formula & symmetry & system & functional & remark & result & observed \\
\hline
Fe₆AlSi₅ & Immm & (001) facet, film 17.5 angstroms in thickness & DFT-PBEsol & - & surface energy 2.34 J/m² & - \\
bismuth indate & R3c & (112̄0) facet, film 8.8 angstroms in thickness & HISS+SOC & - & calculated band gap 4.02 eV & - \\
Ba3Ca3AsP5 & R3 & - & DFT-PBEsol & - & volume 28.4 Å³ per atom & - \\
Au₂HgGeS₄ & Pmn2₁ & - & rMS-RPBEl & doubtful: it includes the strain energy of another functional's geometry & energy of formation -0.01 eV per atom & - \\
Si3CSn2 & Cm & - & PET-OMAD-S (machine-learned potential) & without LO-TO splitting & top optical phonon 758 cm⁻¹ & - \\
Ti₄Fe & I4/m & (100) facet, film 3.5 angstroms in thickness & DFT (LDA) & doubtful: it includes the strain energy of another functional's geometry & surface energy 2.48 J/m² & - \\
Sr2CuO2ClI & I4mm & (100) surface, 5.9 Å film & BEEF-vdW & doubtful: it includes the strain energy of another functional's geometry & surface energy 0.85 J/m² & - \\
HfTiNbN3 & P3m1 & (11-20) surface, 9.3 Å film & BLYP & doubtful: it includes the strain energy of another functional's geometry & surface energy 1.99 J/m² & - \\
In4GaP4As & I-4m2 & (100) surface, 4.1 Å film & DFT (r2SCAN) & - & ionization potential 5.37 eV & - \\
InNiBi & F4̄3m & (110) facet, film 11.2 angstroms in thickness & DFT (r2SCAN) & - & density of states within about 0.2 eV of the Fermi level 0.428 states/eV per atom & - \\
hexagonal lithium cadmium borate & - & V_Cd⁰, pure-element reservoirs, 36-atom supercell & DFT-PBEsol & doubtful & defect formation energy 4.68 eV & - \\
SrSnO3 & Imma & Re substituting for Sr, 1 in 8 & DD-PBE0 & doubtful: the moment doesn't fit the electron count, so bands are partly filled on this k-mesh & calculated widest gap near the Fermi level 1.329 eV; calculated gap between filled and empty levels 0.000 eV; net spin moment of the cell 3.25 μB; largest spin moment on one atom 2.256 μB & undoped SrSnO3 (Pnma): band gap 3.9 eV (powder, 295 K, UV-Vis-NIR reflectance) \\
body-centered cubic gold & - & Ti_Au, 1/32 substitution & DFT (r2SCAN) & - & density of states within about 0.4 eV of the Fermi level 0.296 states/eV per atom & - \\
Sn₂HfSiO₆ & R3 & - & DFT (r2SCAN) & - & hole mass (harmonic mean over directions) 0.470 m_e & - \\
boron monoselenide & Fmm2 & free-standing 2D crystal, 2 layers thick & HISS & doubtful: the result may owe much to the strain of another method's geometry & electron affinity 2.65 eV & - \\
VHfTaC3 & I4mm & (100) surface, 4.7 Å film & hybrid DFT (HSE06) & - & calculated band gap 0.00 eV & - \\
InSiS₃ & P3̄1m & Sb_Si, 1/6 substitution & HSE06+D3(BJ) & doubtful: it includes the strain energy of another functional's geometry & substitution energy 2.50 eV & - \\
FrNa₂P & Pmmn & - & PET-MAD-S 1.6 (machine-learned potential) & - & volume 32.2 Å³ per atom & - \\
Sn2GeS2Se4 & C2/m & sheet, 2 layers & HISS & - & calculated band gap 1.38 eV & - \\
Cs₂KInF₄ & Cm & - & DD-r2SCANH & - & calculated band gap 5.66 eV & - \\
NiCu₂Zn₃ & P4/mmm & (110) facet, film 7.6 angstroms in thickness & DFT (r2SCAN) & - & mean distance to the nearest neighbour 2.486 Å; distance between the film's outermost nuclei 5.735 Å; shortest distance between two atoms 2.405 Å & - \\
ordered Sb₂S₀.₅Te₂.₅ & - & free-standing 2D crystal & HISS & - & ionization potential 5.23 eV & - \\
LaGa₄Al & Cmcm & (110) facet, film 4.3 angstroms in thickness & SevenNet-0 (machine-learned potential) & - & surface energy 0.70 J/m² & - \\
Pt₄Pd₃Ni & C2/m & V_Pd⁰ (next to 2 Ni, 2 Pd and 8 Pt), supercell of 32 atoms & BEEF-vdW & - & density of states within about 0.4 eV of the Fermi level 1.471 states/eV per atom; spin polarisation near the Fermi level -20.21 %; net spin moment of the cell 8.525 μB; largest spin moment on one atom 0.879 μB & - \\
La₉ScSn₂ & P4/mmm & V_La⁰ (site 1 of 4), supercell of 24 atoms & DFT-PBEsol & - & density of states within about 0.4 eV of the Fermi level 1.280 states/eV per atom & - \\
LaRuNiAs₂ & P4/nmm & - & hybrid DFT (HSE06) & - & calculated band gap 0.00 eV & - \\
Ag₂CdSiSe₂Te₂ & Fmm2 & (110) facet, film 12.1 angstroms in thickness & DFT-PBEsol & doubtful: the cells may differ in a second way, such as a distortion that only some of them made, so their differences needn't come from the stated change & ionization potential 5.48 eV & - \\
copper(II) tantalate & Imm2 & Ag_Cu, 1/4 substitution & DFT-PBEsol & - & calculated widest gap near the Fermi level 1.678 eV; calculated gap between filled and empty levels 0.000 eV & undoped CuTa2O6 (phase not stated): band gap 2.4 eV (approximate) \\
ordered Hf₀.₅Ti₁.₅CrIr & I4mm & - & DFT (r2SCAN) & - & density of states within about 0.4 eV of the Fermi level 0.752 states/eV per atom; shear modulus (Hill average) 87.97 GPa; Young's modulus (Hill average) 230.9 GPa; energy of mixing from Hf2CrIr and Ti2CrIr in the P4/mmm structure 40.54 meV/atom; Poisson's ratio (Hill average) 0.312; longitudinal speed of sound in a polycrystal 5.333 km/s & - \\
Ca₄MgSe₅ & R3̄m & Oᵢ⁰, supercell of 30 atoms & vdW-DF2 & - & calculated widest gap near the Fermi level 2.303 eV; calculated gap between filled and empty levels 2.303 eV & - \\
Cs₂LiAlCl₆ & Fm3̄m & Si_Al, 1/4 substitution & DFT (LDA) & doubtful & calculated widest gap near the Fermi level 1.981 eV & - \\
Cu₁₁Sb₃ & Pm & - & DFT (r2SCAN) & - & density of states within about 0.4 eV of the Fermi level 0.228 states/eV per atom & - \\